PBEsol predicts that Ni3AgCu2In2 in R3m has a density of states N(E) averaged over approximately EF ± 0.2 eV of 0.555 states/eV per atom.

HSE03+SOC gives Hf3Ge2 in P4/mbm (+2.25% shear strain between [001] and [110]) a density of states N(E) averaged over approximately EF ± 0.2 eV of 0.542 states/eV per atom.

PBEsol gives SnNb3C in #63 (+3% biaxial strain in the (100) plane, other dimensions held) (remark: doubtful) a density of states N(E) averaged over approximately EF ± 0.2 eV of 0.718 states/eV per atom and a strain energy per atom of 31.82 meV atom⁻¹.

r²SCAN-L predicts that Ta2Zr2Ge3 in #12 has a density of states N(E) averaged over approximately EF ± 0.2 eV of 0.418 states/eV per atom.

When unstrained AlFe3 (Fm-3m) is measured, the ordered moment is 1.5 μB (for Fe). LDA gives D03-ordered AlFe3 (-2% biaxial strain in the (111) plane) a density of states N(E) averaged over approximately EF ± 0.2 eV of 1.195 states/eV per atom, an average vF of 1.546 10⁵ m/s, a near-EF spin polarization of 53.16 % and a maximum site-projected spin moment of 2.093 μB.

PBEsol predicts that Au3Co in #221 (on the lattice of CoPt3) has a density of states N(E) averaged over approximately EF ± 0.2 eV of 1.408 states/eV per atom, an average vF of 2.202 10⁵ m/s and a maximum site-projected spin moment of 1.428 μB.

r²SCAN predicts that ordered W1.5Mo1.5Ni in #99 has a density of states N(E) averaged over approximately EF ± 0.2 eV of 0.765 states/eV per atom, an arithmetic mean of the Voigt and Reuss shear moduli of 78.83 GPa, an E_VRH of 215.7 GPa, a c11 of 311.0 GPa, a c12 of 258.2 GPa and a c13 of 249.7 GPa.

r²SCAN gives Fe6Hf2B in #225 a density of states N(E) averaged over approximately EF ± 0.2 eV of 1.212 states/eV per atom, a near-EF spin polarization of -85.95 % and a maximum site-projected spin moment of 1.848 μB.

LDA gives VNiLa2O6 in #148 (at 3 GPa) a density of states N(E) averaged over approximately EF ± 0.2 eV of 0.492 states/eV per atom, a near-EF spin polarization of -98.09 % and a maximum site-projected spin moment of 1.280 μB.

TM predicts that Pb2ZnSnS4 in R-3m has a density of states N(E) averaged over approximately EF ± 0.2 eV of 0.025 states/eV per atom.

MN12-L predicts that Al5Pt2Ti in #139 (+2.4% uniaxial strain along [100], other dimensions held) has a density of states N(E) averaged over approximately EF ± 0.2 eV of 0.282 states/eV per atom.

HSE06 gives Sc2CrCo3 in R-3m a density of states N(E) averaged over approximately EF ± 0.2 eV of 0.458 states/eV per atom.

PBEsol+SOC gives AgOF in #12 a density of states N(E) averaged over approximately EF ± 0.2 eV of 0.747 states/eV per atom.

r²SCAN+D3(BJ) predicts that NbW2S3Te3 in Cm (-1.2% biaxial strain in the (100) plane) has a density of states N(E) averaged over approximately EF ± 0.2 eV of 0.396 states/eV per atom, a strain energy per atom of 2.219 meV atom⁻¹ and an average in-plane normal stress (+ tensile, − compressive) of -1.285 GPa.

r²SCAN gives Ni3Hf2Si4 in #164 (on the lattice of Ti2Ni3Si4) a density of states N(E) averaged over approximately EF ± 0.2 eV of 0.391 states/eV per atom.

r²SCAN gives beta-W (+1% uniaxial strain along [111]) (remark: doubtful: the average over energy may be far from the value at the Fermi level itself, and can even change the other way) a density of states N(E) averaged over approximately EF ± 0.2 eV of 0.325 states/eV per atom.

r²SCAN+SOC gives Al5P4As in R-3m a density of states N(E) averaged over approximately EF ± 0.2 eV of 0.258 states/eV per atom.

r²SCAN predicts that PdIn2 in Fm-3m has a density of states N(E) averaged over approximately EF ± 0.2 eV of 0.359 states/eV per atom, an average vF of 12.27 10⁵ m/s, an arithmetic mean of the Voigt and Reuss shear moduli of 27.45 GPa, an E_VRH of 74.70 GPa, a c11 of 123.3 GPa and a c12 of 72.48 GPa.

LDA gives ZrNbCN in Pmma (-0.5% biaxial strain in the (001) plane) a density of states N(E) averaged over approximately EF ± 0.2 eV of 0.237 states/eV per atom.

OFR2 predicts that TiIrCu4 in F-43m (+2.4% biaxial strain in the (001) plane) has a density of states N(E) averaged over approximately EF ± 0.2 eV of 0.803 states/eV per atom.

r²SCAN+rVV10 gives HfNiGa2 in Cmcm a density of states N(E) averaged over approximately EF ± 0.2 eV of 0.422 states/eV per atom.

r²SCAN predicts that CdRh6Ir in #123 (remark: doubtful: the average over energy may be far from the value at the Fermi level itself, and can even change the other way) has a density of states N(E) averaged over approximately EF ± 0.2 eV of 0.982 states/eV per atom.

optB86b-vdW gives SrO4 in #15 (remark: doubtful: the average over energy may be far from the value at the Fermi level itself, and can even change the other way) a density of states N(E) averaged over approximately EF ± 0.2 eV of 1.092 states/eV per atom.

LDA gives YbNiIn2 in Cmcm a density of states N(E) averaged over approximately EF ± 0.2 eV of 1.760 states/eV per atom.

rSCAN predicts that MoZrCN in #160 (at 6 GPa) has a density of states N(E) averaged over approximately EF ± 0.2 eV of 0.356 states/eV per atom and an average vF of 5.167 10⁵ m/s.

PBEsol gives Zn4PdSc5 in #123 a density of states N(E) averaged over approximately EF ± 0.2 eV of 0.880 states/eV per atom.

rSCAN gives ordered BaZn3.5Cd0.5 in #115 a density of states N(E) averaged over approximately EF ± 0.2 eV of 0.676 states/eV per atom.

LDA predicts that Rh4TiMg3 in #123 has a density of states N(E) averaged over approximately EF ± 0.2 eV of 0.393 states/eV per atom.

r²SCAN predicts that L12 Pt3Ti (+1% uniaxial strain along [001]) (remark: doubtful) has a density of states N(E) averaged over approximately EF ± 0.2 eV of 0.387 states/eV per atom.

r²SCAN-L gives Sc3Co2Al4 in P-6 (no spin) a density of states N(E) averaged over approximately EF ± 0.2 eV of 0.736 states/eV per atom.

r²SCAN+D3(BJ) gives TiZrHf6P2 in #123 a density of states N(E) averaged over approximately EF ± 0.2 eV of 0.605 states/eV per atom, a near-EF spin polarization of -13.53 % and a maximum site-projected spin moment of 0.943 μB.

r²SCAN+SOC predicts that GaPt2PdSc4 in #166 has a density of states N(E) averaged over approximately EF ± 0.2 eV of 0.536 states/eV per atom.